DFT results

We ran LDA on NaMnSb (P4/nmm, tetragonal) and found that its largest atomic spin magnetic moment is 4.493 Bohr magnetons. Experiment gives it an ordered moment of 4.08 μB (PbFCl type, for Mn, extrapolated to 0 K).
When alpha-BFO (-1.5% uniaxial strain along [0001]) is calculated with mBJ, the largest atomic spin magnetic moment is 4.000 Bohr magnetons. As measured, BiFeO3 (R3c) has an ordered moment of 3.9 μB (for Fe, give or take 0.2, including the spin that spreads onto neighbouring oxygen, at 5 K, by inelastic neutron scattering, on a single crystal).
We ran HSE on TiV2S4Se2 (P-3m1) and found that its largest atomic spin magnetic moment is 1.266 Bohr magnetons.
We ran AM05 on MgMn3SeTe3 (C2) and found that its largest atomic spin magnetic moment is 4.311 Bohr magnetons.
We ran HSE on SrCu3O4 (Cmmm) (-1.5% uniaxial strain along [010]) (remark: doubtful) and found that its largest atomic spin magnetic moment is 0.649 Bohr magnetons.
When CdMn2SnO6 (R3, rhombohedral) is calculated with B1WC, the largest atomic spin magnetic moment is 4.446 Bohr magnetons.
We ran RS-DDH on Rb2MnCl4Br2 (I4/mmm) (on the lattice of K2MnCl4Br2) and found that its largest atomic spin magnetic moment is 3.304 Bohr magnetons.
We ran LDA on VCdBr4 (C2/m, monoclinic) and found that its largest atomic spin magnetic moment is 2.574 Bohr magnetons and its hole effective mass (harmonic mean over directions) is 1.680 mₑ.
We ran r²SCAN on Cs2MoOF5 (I4mm, tetragonal) (-3.6% biaxial strain in the (001) plane) and found that its largest atomic spin magnetic moment is 0.534 Bohr magnetons, its strain energy is 4.339 meV/atom and its mean in-plane stress (negative in compression) is -0.941 GPa.
We ran HSE on PbRuTeO6 (P312, trigonal) (at 10 GPa) and found that its largest atomic spin magnetic moment is 1.274 Bohr magnetons.
We ran HSE on FeBiO4 (Cmmm, orthorhombic) and found that its largest atomic spin magnetic moment is 4.219 Bohr magnetons.
We ran HISS on VTe2 (P-3m1) (+3.6% shear strain between [1-100] and [0001]) and found that its largest atomic spin magnetic moment is 2.043 Bohr magnetons.
We ran GGA-PBEsol on FeAsSiO (P4mm) (remark: not the ground state; doubtful: two programs disagree under PBEsol) and found that its largest atomic spin magnetic moment is 2.882 Bohr magnetons.
When wolframite nickel(II) tungstate is calculated with r²SCAN+SOC (remark: not the ground state), the largest atomic spin magnetic moment is 1.678 Bohr magnetons and the largest orbital moment magnitude on any atom is 0.089 Bohr magnetons. Experiment gives NiWO4 (P2/c) an ordered moment of 2.25 μB (single crystal, for Ni, single-crystal neutron diffraction).
When Ba2IrZnO6 (Fm-3m) is calculated with r²SCAN (remark: not the ground state), the largest atomic spin magnetic moment is 1.313 Bohr magnetons.
We ran GGA-PBEsol on ZnCrF6 (R-3, rhombohedral) and found that its largest atomic spin magnetic moment is 1.707 Bohr magnetons.